DFT results

TiCaF₆ [Fm3̄m], +1% biaxial strain in the (001) plane | DFT-r2SCAN (remark: doubtful) | direction-averaged hole mass mh (harmonic mean): 4.923 m_e
CrO [P4₂/mmc], -0.8% biaxial strain in the (001) plane | DFT-PBEsol | net spin moment: 0.00 μ_B/atom
AlHg₂CuSe₄ [Cm], +2% uniaxial strain along [001] | M06-HF | calculated minimum direct band gap: 5.712 eV
BiSF [P63mc] | r2SCAN+D3(BJ) | calculated band gap: 1.98 eV
B2 FeCo [Pm3̄m], +4.5% biaxial strain in the (110) plane | DFT (LDA) | net spin moment: 2.20 μ_B/atom [experiment: unstrained FeCo (Pm-3m): saturation moment per atom 2.4 μB (nearly complete atomic order)]
C₁₀H₁₀F₆IN₂P [C2/m] | HSE06+D3(BJ) | calculated band gap: 4.70 eV
B2 PbS, at 3 GPa | PBEsol+D3 | density of states N(E) averaged over approximately EF ± 0.2 eV: 0.395 states/eV per atom | mean Fermi velocity ⟨vF⟩: 5.827 10⁵ m/s
L12-ordered Pt₃Co, +0.5% uniaxial strain along [001] | MEAM (force field) | mean atomic volume: 14.4 Å^3/atom [experiment: unstrained Pt3Co (Pm-3m): volume 14.06 Å³/atom (diffraction)]
Sr₄CdO₅ [C2/m] | DFT-r2SCAN (remark: doubtful) | direction-averaged hole mass mh (harmonic mean): 1.244 m_e
ordered Ba₀.₅Sr₀.₅Zn [R3m] | DFT-PBEsol | Debye temperature ΘD from the average sound velocity: 137.9 K
ZnCo₃Mn₂ [P3̄m1] | BEEF-vdW | density of states N(E) averaged over approximately EF ± 0.4 eV: 1.133 states/eV per atom | spin polarisation of the electronic states near the Fermi level: 35.43 % | largest single-site spin moment (m_max): 2.749 μ_B
AlAuS₂ [R3m] | DFT (LDA) | direction-averaged hole mass mh (harmonic mean): 0.604 m_e | median energy of optical transitions: 4.259 eV